First-principles data

vdW-DF3-opt2 gives NaAsS2 (P21/c) a calculated least direct gap of 1.35 eV. Measurements on it find a band gap of 2.23 eV.
LAK predicts that yellow-phase CsSnI3 (Pnma) (on the r2SCAN+rVV10 structure) has a calculated least direct gap of 2.51 eV.
HSE06+D3 predicts that LiIO3 (P63) has a calculated least direct gap of 5.27 eV.
G0W0@r2SCAN predicts that chalcopyrite AgGaS2 (r2SCAN-optimized structure) has a calculated least direct gap of 2.42 eV. Experimentally, it has a band gap of 2.7 eV (300 K, thermal gap).